Simulation summary

Task: estimate the DFT (r2SCAN) result for RuN2 (space group Pnnm).
Answer: K_0 311 GPa
Experimentally, it has a bulk modulus of 330 GPa (equation of state).

Task: estimate the DFT (r2SCAN) result for CaMn3Pd2 (space group P6/mmm).
Answer: K_0 77 GPa

Task: estimate the DFT (r2SCAN) result for LiFeRh2 (space group Fm-3m).
Answer: K_0 168 GPa

Q: What does DFT (r2SCAN) give for O11Sb2Zr4 (space group C2/c)?
A: The K_0 is 121 GPa.